Computed values

The (100) face of WTiO4 (tungsten titanium oxide) in P2_12_12 (11.6 Å film) was studied in DFT-PBEsol, where its DOS near E_F (about ±0.2 eV) equals 0.385 states/eV per atom.
Lead replacing aluminum (Pb_Al) (site 3 of 4) in GaAl2N2P in P3m1 (1 in 16) was studied in DFT (LDA), where its DOS near E_F (about ±0.4 eV) equals 0.098 states/eV per atom.
Neutral interstitial copper (Cu_i) in K2HF in R-3m (52-atom cell) was studied in DFT-PBEsol, where its computed maximum gap around the Fermi energy equals 2.682 eV and its computed E_LUMO − E_HOMO equals 0.000 eV.
Within HISS, the (100) surface of FrNaH2 in P4/nmm (13.5 Å film) is found to have an E_vac − E_VBM of 4.5 eV.
Aluminum replacing tantalum (Al_Ta) in wolframite-type gallium tantalate (1 in 4) was studied in DFT-PBEsol, where its computed maximum gap around the Fermi energy equals 3.338 eV and its computed E_LUMO − E_HOMO equals 0.034 eV. Experiment gives undoped GaTaO4 (P2/c) a band gap of 4.61 eV (powder, diffuse reflectance).
Within DFT-r2SCAN, Ca3LaInSnGe4 in Pm is found to have a DOS near E_F (about ±0.4 eV) of 0.346 states/eV per atom and an enthalpy of mixing ΔH_mix from the P4/m end members La4InSnGe4 and Ca4InSnGe4 of -8.914 meV per atom.
Within rev-vdW-DF2, the (110) face of NbRh2Al3 intermetallic in P4/mmm (8.3 Å film) is found to have a DOS near E_F (about ±0.2 eV) of 0.647 states/eV per atom.
A film with its surfaces parallel to the (100) planes of Fr4OCl2 (about 14 Å thick (on the ordered crystal's own axes), with Cs for the outermost Fr) was studied in HISS+SOC, where its electron affinity (EA) equals 1.3 eV.